Calculations on zinc-blende InSb in F-43m (+4.5% biaxial strain in the (111) plane, other dimensions held) with vdW-DF3-opt1 yield an E_strain of 37.66 meV/atom and an average in-plane normal stress (+ tensile, − compressive) of 3.597 GPa. With r²SCAN+D3(BJ), we obtain for Sn2Cd3BaO8 in Pm, monoclinic (remark: doubtful: it includes the strain energy of another functional's geometry) a ΔE_f of -1.8 eV/atom. Calculations on ZnZr2Cd2 in I4/mmm, tetragonal with r2SCAN yield a ρλ along the c-axis of 43.46 10⁻¹⁶ Ω m². Calculations on InRbSbH in P3m1, trigonal with SevenNet-0+D3(BJ) (machine-learned potential) yield a minimum optical phonon frequency ω_min at the Γ point (imaginary modes negative) of 50.77 1/cm. Calculations on LiAu in P2_13, cubic (using the AuZn cell parameters) with HSE06 yield a calculated bandgap energy of 0.0 eV. Calculations on Ga2Se2Te in I4_1md, tetragonal (+1% [001] uniaxial strain) with r2SCAN yield an average Poisson strain of -0.157 %. Calculations on AlNiLa in P4/nmm, tetragonal with LDA yield a density of electronic states g(E) within roughly 0.2 eV on either side of the Fermi level of 0.653 states/eV per atom. Calculations on TaAlBa2O6 in P4/mmm, tetragonal with MACE-MPA-0 (machine-learned potential) yield a volume per atom of 13 Å³/atom. Calculations on PdIrV in P6_3/mmc, hexagonal (using the VIrCo cell parameters) with HSE06 (remark: without LO-TO splitting) yield a highest phonon wavenumber at q = 0 (without LO–TO splitting) of 366 1/cm. Measurements on unstrained Si (4-layer polytype, P63/mmc) find a band gap of 1.2 eV (optical transmission). With WC, we obtain for 2H-Si (+1% [0001] uniaxial strain) a calculated bandgap energy of 0.4 eV. Calculations on YIn3Sb2Te6 in Cm, monoclinic with rMS-RPBEl (remark: doubtful: it includes the strain energy of another functional's geometry) yield a ΔE_f of -0.4 eV/atom. With PBEsol, we obtain for AgAsSnS4 in Imma, orthorhombic a K_0 of 72 GPa. With r²SCAN+D3(BJ)-ATM, we obtain for Cu2InGaS4 in I-4 (+5.4% shear strain between [001] and [110]) a calculated bandgap energy of 0.8 eV. With r²SCAN+D3(BJ), we obtain for F in Fmmm, orthorhombic (P = 3 GPa) (remark: without LO-TO splitting) a highest phonon wavenumber at q = 0 (without LO–TO splitting) of 1031 1/cm. Calculations on In2ScYN4 in P4mm, tetragonal (-3% [001] uniaxial strain) with r2SCAN yield a volume per atom of 13 Å³/atom. With PET-OMat-S (machine-learned potential), we obtain for PdAu2AgIn in P3m1 a volume per atom of 20 Å³/atom.